First-principles data

Task: estimate the GW (G0W0@LDA) result for ordered WS₁.₅Te₀.₅ (P3m1) (under uniaxial strain of -3.6% in the [11̄00] direction).
Answer: theoretical minimum direct energy gap 1.562 eV

Task: estimate the HSE06@PBE result for defect chalcopyrite ZnIn₂Te₄.
Answer: theoretical E_g 1.44 eV
As measured, it has a band gap of 1.4 eV (roughly, a direct gap, at an unstated temperature, by optical absorption).

Q: What does DFT-PBE give for ordered AlP₀.₂₅As₀.₇₅ (Amm2) (at the lattice parameters of Ga₄PAs₃)?
A: The directionally averaged hole effective mass (harmonic mean) is 0.247 m₀.

Task: estimate the DFT-PBE result for GeSSe (I2₁2₁2₁) (remark: doubtful).
Answer: directionally averaged hole effective mass (harmonic mean) 1.443 m₀

Task: estimate the PET-OMat-S (machine-learned potential) result for MgFeO₂ (R3̄m) (under uniaxial strain of +2% in the [11̄00] direction).
Answer: E_strain 1.448 meV atom⁻¹ and uniaxial stress (+ tensile, − compressive) 3.106 GPa

Task: estimate the HSE06@PBE result for GaBNP (P6̄m2).
Answer: theoretical minimum direct energy gap 1.336 eV

Task: estimate the SCAN result for Nb₃Sn (Pm3̄m).
Answer: formation energy per atom -0.18 eV per atom
As measured, NbSn0.3333 (alloy, Pm-3n) has a formation enthalpy of -21.59 kJ/mol (298 K, Knudsen effusion mass spectrometry at high temperature).

Q: What does DFT (r2SCAN) give for Li₂BiNbO₆ (P4/m) (4 GPa)?
A: The theoretical E_g is 0.48 eV.

Task: estimate the DFT-PBEsol result for In4Ga3Sb7 (R3m) (R3m order with 14% unlike pairs).
Answer: cell volume per atom 32.0 Å³/atom

Task: estimate the DFT (r2SCAN) result for Na₄HgAs₂ (R3̄m).
Answer: directionally averaged hole effective mass (harmonic mean) 0.678 m₀

Task: estimate the EAM (force field) result for L12 Pd₃Au (+2% biaxial (110) strain at constant perpendicular cell length).
Answer: E_strain 14.08 meV atom⁻¹ and average in-plane stress (tensile positive) 6.967 GPa

Q: What does DFT (LDA) give for In₂AuSb (F4̄3m) (at the lattice parameters of Li₂AuSb)?
A: The electronic density of states near the Fermi level (within about 0.2 eV) is 0.415 states/eV per atom and the mean magnitude of the group velocity on the Fermi surface is 9.628 10⁵ m/s.